{"compound": "SnBi", "space_group": "Fm-3m", "method": "PET-OMat-S (machine-learned potential)", "longitudinal sound velocity v_l (polycrystalline) [km/s]": 2.844, "polycrystalline shear wave velocity [km/s]": 1.322, "θ_D^el [K]": 139.5}
{"compound": "AlW₃", "space_group": "Pm3̄n, no. 223", "method": "PET-OMAD-S (machine-learned potential)", "longitudinal sound velocity v_l (polycrystalline) [km/s]": 5.153, "polycrystalline shear wave velocity [km/s]": 2.857, "θ_D^el [K]": 382.4}
{"compound": "Hg₃Na", "space_group": "Pm3̄m, no. 221", "method": "PET-MAD-S 1.6 (machine-learned potential)", "longitudinal sound velocity v_l (polycrystalline) [km/s]": 1.732, "polycrystalline shear wave velocity [km/s]": 0.686, "θ_D^el [K]": 79.43}
{"compound": "LiBaCl3", "space_group": "Pm-3m", "method": "SevenNet-0+D3(BJ) (machine-learned potential)", "longitudinal sound velocity v_l (polycrystalline) [km/s]": 4.219, "polycrystalline shear wave velocity [km/s]": 2.276, "θ_D^el [K]": 266.1}
{"compound": "GaZnY₆C₂", "space_group": "Fm3̄m, no. 225", "method": "PET-MAD-S 1.6 (machine-learned potential)", "longitudinal sound velocity v_l (polycrystalline) [km/s]": 5.674, "polycrystalline shear wave velocity [km/s]": 3.376, "θ_D^el [K]": 391.4}
{"compound": "SnRb₄S₄", "space_group": "P4̄3m, no. 215", "system": "lattice parameters set to Cs₄SnS₄ values", "method": "PET-MAD-S 1.6 (machine-learned potential)", "longitudinal sound velocity v_l (polycrystalline) [km/s]": 2.475, "polycrystalline shear wave velocity [km/s]": 1.696, "θ_D^el [K]": 163.2}
{"compound": "NbC", "space_group": "Fm3̄m, no. 225", "system": "lattice parameters set to HfC values", "method": "SevenNet-0 (machine-learned potential)", "longitudinal sound velocity v_l (polycrystalline) [km/s]": 7.025, "polycrystalline shear wave velocity [km/s]": 3.989, "θ_D^el [K]": 567.8, "measured": "unstrained NbC (NaCl type, Fm-3m): Debye temperature = 637 K (298 K, diffraction, X-ray Debye-Waller factors)"}
{"compound": "L12 Cu₃Fe", "space_group": "Pm3̄m, no. 221", "method": "MACE-MPA-0 (machine-learned potential)", "remark": "not the ground state", "longitudinal sound velocity v_l (polycrystalline) [km/s]": 4.872, "polycrystalline shear wave velocity [km/s]": 2.422, "θ_D^el [K]": 351.4}
{"compound": "W₂SrBaO₆", "space_group": "Fm3̄m, no. 225", "method": "PET-OMat-S (machine-learned potential)", "longitudinal sound velocity v_l (polycrystalline) [km/s]": 5.349, "polycrystalline shear wave velocity [km/s]": 2.719, "θ_D^el [K]": 374.3}
{"compound": "NiH", "space_group": "Fm3̄m, no. 225", "method": "PET-OMat-S (machine-learned potential)", "longitudinal sound velocity v_l (polycrystalline) [km/s]": 6.086, "polycrystalline shear wave velocity [km/s]": 2.761, "θ_D^el [K]": 499.2, "measured": "Debye temperature = 366 K"}
{"compound": "rocksalt HfN", "space_group": "Fm3̄m, no. 225", "method": "MACE-MPA-0 (machine-learned potential)", "longitudinal sound velocity v_l (polycrystalline) [km/s]": 5.758, "polycrystalline shear wave velocity [km/s]": 3.061, "θ_D^el [K]": 449.2, "measured": "Debye temperature = 421 K (B1, calorimetric, computed per mole of metal atoms only, low-temperature specific heat)"}
{"compound": "rocksalt LiBr", "space_group": "Fm3̄m, no. 225", "method": "PET-MAD-S 1.6 (machine-learned potential)", "longitudinal sound velocity v_l (polycrystalline) [km/s]": 3.861, "polycrystalline shear wave velocity [km/s]": 2.301, "θ_D^el [K]": 277.3, "measured": "longitudinal speed of sound = 3.624 km/s (rock salt, 295 K, Hill average of single-crystal elastic constants, ultrasonic pulse), transverse speed of sound = 2.059 km/s (rock salt, 300 K, Hill average of single-crystal elastic constants, ultrasonic pulse), Debye temperature = 249 K (NaCl structure, 298 K, from elastic constants)"}
{"compound": "L12 TiZn3", "space_group": "Pm-3m", "method": "MACE-MPA-0 (machine-learned potential)", "longitudinal sound velocity v_l (polycrystalline) [km/s]": 5.485, "polycrystalline shear wave velocity [km/s]": 3.060, "θ_D^el [K]": 409.7}
{"compound": "Sn₅Si₃", "space_group": "P4̄3m, no. 215", "system": "lattice parameters set to Sn₅Ge₃ values", "method": "LDA", "longitudinal sound velocity v_l (polycrystalline) [km/s]": 4.434, "polycrystalline shear wave velocity [km/s]": 2.710, "θ_D^el [K]": 291.0}
{"compound": "ZnCd₃Te₄", "space_group": "P4̄3m, no. 215", "method": "CHGNet 0.3.0 (machine-learned potential)", "longitudinal sound velocity v_l (polycrystalline) [km/s]": 2.629, "polycrystalline shear wave velocity [km/s]": 0.734, "θ_D^el [K]": 76.57}
{"compound": "PtCd2", "space_group": "Fm-3m", "method": "PET-OMat-S (machine-learned potential)", "longitudinal sound velocity v_l (polycrystalline) [km/s]": 3.067, "polycrystalline shear wave velocity [km/s]": 1.048, "θ_D^el [K]": 125.6}
{"compound": "GaAl3N2P2", "space_group": "Pm", "method": "PBE", "longitudinal sound velocity v_l (polycrystalline) [km/s]": 7.964, "polycrystalline shear wave velocity [km/s]": 4.503, "θ_D^el [K]": 601.9}
{"compound": "rocksalt InN", "method": "PBE", "longitudinal sound velocity v_l (polycrystalline) [km/s]": 5.878, "polycrystalline shear wave velocity [km/s]": 3.393, "θ_D^el [K]": 473.9, "measured": "InN (P63mc): Debye temperature = 660 K (calorimetric, fit over narrow temperature range, heat capacity Debye fit)"}
{"compound": "Sn₃MnTe₄", "space_group": "Pm3̄m, no. 221", "method": "SevenNet-0 (machine-learned potential)", "remark": "not the ground state", "longitudinal sound velocity v_l (polycrystalline) [km/s]": 2.794, "polycrystalline shear wave velocity [km/s]": 1.551, "θ_D^el [K]": 163.5}
{"compound": "L12-ordered Au₃Fe", "method": "EAM (force field)", "remark": "not the ground state", "longitudinal sound velocity v_l (polycrystalline) [km/s]": 3.745, "polycrystalline shear wave velocity [km/s]": 1.642, "θ_D^el [K]": 221.3}
{"compound": "geversite (PtSb₂)", "method": "MACE-MPA-0 (machine-learned potential)", "longitudinal sound velocity v_l (polycrystalline) [km/s]": 3.877, "polycrystalline shear wave velocity [km/s]": 2.133, "θ_D^el [K]": 247.3, "measured": "Debye temperature = 325 K (single crystal, 300 K, calorimetric, approximate, heat capacity)"}
{"compound": "gamma′-Co₃Ti", "method": "EAM (force field)", "longitudinal sound velocity v_l (polycrystalline) [km/s]": 5.584, "polycrystalline shear wave velocity [km/s]": 2.760, "θ_D^el [K]": 396.1}
{"compound": "B2 AlRh", "space_group": "Pm3̄m, no. 221", "method": "SevenNet-0 (machine-learned potential)", "longitudinal sound velocity v_l (polycrystalline) [km/s]": 5.903, "polycrystalline shear wave velocity [km/s]": 2.580, "θ_D^el [K]": 363.8}
{"compound": "Mg₂Si", "space_group": "Fm3̄m, no. 225", "method": "PBEsol", "longitudinal sound velocity v_l (polycrystalline) [km/s]": 7.670, "polycrystalline shear wave velocity [km/s]": 4.799, "θ_D^el [K]": 569.7, "measured": "Debye temperature = 578 K (from elastic constants, from measured elastic constants)"}
{"compound": "RuHfSi", "space_group": "F4̄3m, no. 216", "method": "SevenNet-l3i5 (machine-learned potential)", "longitudinal sound velocity v_l (polycrystalline) [km/s]": 3.861, "polycrystalline shear wave velocity [km/s]": 1.480, "θ_D^el [K]": 189.8}
{"compound": "AlTa₃C", "space_group": "Pm3̄m, no. 221", "method": "SevenNet-l3i5 (machine-learned potential)", "longitudinal sound velocity v_l (polycrystalline) [km/s]": 5.257, "polycrystalline shear wave velocity [km/s]": 2.433, "θ_D^el [K]": 327.3}
{"compound": "Au₃Pd", "space_group": "Pm3̄m, no. 221", "system": "lattice parameters set to NiAu₃ values", "method": "PET-OMat-S (machine-learned potential)", "longitudinal sound velocity v_l (polycrystalline) [km/s]": 3.753, "polycrystalline shear wave velocity [km/s]": 1.416, "θ_D^el [K]": 189.2}
{"compound": "GaSc₃C", "space_group": "Pm3̄m, no. 221", "method": "PBE", "longitudinal sound velocity v_l (polycrystalline) [km/s]": 7.341, "polycrystalline shear wave velocity [km/s]": 4.632, "θ_D^el [K]": 578.8}
{"compound": "AlRu₂Mo", "space_group": "Fm3̄m, no. 225", "method": "PET-OMat-S (machine-learned potential)", "longitudinal sound velocity v_l (polycrystalline) [km/s]": 5.941, "polycrystalline shear wave velocity [km/s]": 2.771, "θ_D^el [K]": 383.2}
{"compound": "PbSiGe₂", "space_group": "F4̄3m, no. 216", "method": "PBE", "longitudinal sound velocity v_l (polycrystalline) [km/s]": 3.814, "polycrystalline shear wave velocity [km/s]": 2.209, "θ_D^el [K]": 242.3}
{"compound": "Na2AuSn", "space_group": "F-43m", "method": "PET-MAD-S 1.6 (machine-learned potential)", "longitudinal sound velocity v_l (polycrystalline) [km/s]": 3.136, "polycrystalline shear wave velocity [km/s]": 1.635, "θ_D^el [K]": 197.1}
{"compound": "Ca₃GeP", "space_group": "Pm3̄m, no. 221", "method": "SevenNet-0 (machine-learned potential)", "longitudinal sound velocity v_l (polycrystalline) [km/s]": 5.461, "polycrystalline shear wave velocity [km/s]": 3.083, "θ_D^el [K]": 324.4}